Calculated properties

Formula & Space group & Case & experiment & Method & Calculated smallest direct gap [eV] \\
\hline
Mo₂STe₃ & Pmc2₁ & isolated sheet, 2-layer stack & - & HSE06@PBE & 1.257 \\
Sc₂Ge₂Se₅ & P3̄m1 & isolated sheet, 1 ML & - & rev-vdW-DF2 & 1.003 \\
alpha-GeSe & - & isolated sheet, 1 ML & GeSe (Pnma): smallest direct gap = 1.52 eV (nanostructure, 4 layers, diffuse reflectance) & HSE06@PBE & 1.588 \\
6H-CdI₂ & P3m1 & isolated sheet, 4-layer stack & CdI2 (P63mc): smallest direct gap = 3.8 eV (at an unstated temperature, by optical reflectivity, on a single crystal) & DFT (PBE) & 2.437 \\
(112̄0)-oriented Si₂CGe surface & R3m & 3.6 Å thin film & - & PW91 & 1.025 \\
alpha-TeO₂ & - & - & smallest direct gap = 3.79 eV (alpha-TeO2 (paratellurite), powder, diffuse reflectance spectroscopy) & r2SCAN+D4 & 3.372 \\
low cristobalite (SiO₂) & - & (100) surface plane, 5.0 Å thin film & bulk SiO2 (P42/mnm): optical gap = 8.75 eV (single crystal, 290 K, optical absorption threshold) & HSE06@PBE & 7.707 \\
KInTe2 & I4/mcm & (101) surface, 11.3 Å film & - & AM05 & 1.351 \\